When NaCl-type potassium iodide (geometry optimized at the r²SCAN-D4 level) is calculated with r2SCAN meta-GGA, the electronic permittivity is 2.75. In the lab, it shows an electronic permittivity of 2.69 (rock-salt, square of optical refractive index).

When clinopyroxene LiCrGe2O6 (P2_1/c) is calculated with PBE0, the spin moment of Cr is 2.40 μB. Experimentally, it has an ordered moment of 2.33 μB (monoclinic pyroxene, low-temperature, powder, for Cr, neutron diffraction).

When hexagonal Hg3AsS4Cl (P6_3mc) (at the r2SCAN geometry) is calculated with PBEsol with ACBN0's U's, the calculated band gap is 1.70 eV. When Hg3AsS4Cl (P63mc) is measured, the optical gap is 2.41 eV (taken as an indirect gap, at room temperature, from a Tauc plot of absorption, on a single crystal).

We ran DFT (PBEsol) on luberoite (Pt5Se4) and found that its lattice constant a is 6.558 Å, its lattice constant b is 4.639 Å, its lattice constant c is 11.098 Å and its cell angle β is 101.28 degrees. In experiments on it, a = 6.577, b = 4.61, c = 11.122 Å (X-ray diffraction, on the paper's own axes).

We ran RPBE on monoclinic Ba3V4O13 (C2/c) (remark: it relaxed far from the starting structure) and found that its electronic permittivity is 3.26.

When spinel CdCr2S4 (Fd-3m) is calculated with vdW-DF2, the net magnetic moment is 0.86 μB/atom. Experiment gives it a saturation moment per atom of 0.843 μB (spinel).

When cubic perovskite potassium cobalt fluoride is calculated with r2SCAN-L, the volume is 13.4 Å³/atom. Measurements on it find a volume of 13.49 Å³/atom (diffraction).

When SnF4 (I4/mmm) is calculated with optB88-vdW, the volume is 13.4 Å³/atom. In the lab, SnF4 (I4/mmm) shows a volume of 13.01 Å³/atom (diffraction).